Calculated properties

When the scandium tin boride Sc₃SnB (space group Pm3̄m, #221) is calculated with r2SCAN+rVV10, the average volume per atom is 19.9 Å³/atom. In experiments on it, the volume is 19.10 Å³/atom (diffraction).
When Li₄MnFe₃(BO₃)₄ (space group P1, #1) is calculated with DFT-r2SCAN, the average volume per atom is 9.6 Å³/atom.
We ran PBEsol+DMFT at 600 K with a fixed double counting, paramagnetic on intermetallic Fe₆Zn (space group R3̄m, #166) (double counting: fixed, bands: pbesol, kelvin: 600) and found that its DMFT gap in the paramagnetic phase is 0.0 eV, its largest long-lived local moment of the paramagnet along a single axis from dynamical mean-field theory is 2.10 Bohr magnetons and its largest DMFT instantaneous on-site magnetic moment (z component) is 2.50 Bohr magnetons.
We ran r2SCAN+DMFT at 600 K with a fixed double counting, paramagnetic on intermetallic Hf₄NbSn₃ (space group P3̄1m, #162) (double counting: fixed, bands: r2scan, kelvin: 600) and found that its DMFT gap in the paramagnetic phase is 0.0 eV, its mass enhancement m*/m from DFT+DMFT is 1.03 and its instantaneous local moment from dynamical mean-field theory is 1.691 Bohr magnetons.
We ran HSE06+D3 on InGaTeS₂ (space group Cmc2₁, #36) and found that its calculated Eg (direct) is 2.02 eV, its theoretical density is 5.15 g/cc and its signed distance to the hull of all other phases (positive above) is 25 meV atom⁻¹.
We ran DFT-r2SCAN on M'-yttrium tantalate (space group P2/c, #13) and found that its E_form is -3.56 eV/atom. Experiment gives it a formation enthalpy of -2067 kJ/mol (M' monoclinic, powder, 298 K, oxide melt solution calorimetry with literature oxide enthalpies).
We ran r2SCAN+rVV10 on In₃AsTe₃ (space group Cm, #8) and found that its compression modulus is 33 GPa.
We ran r2SCANh on CaMoO3 (space group Pnma) and found that its calculated band gap is 0.99 eV.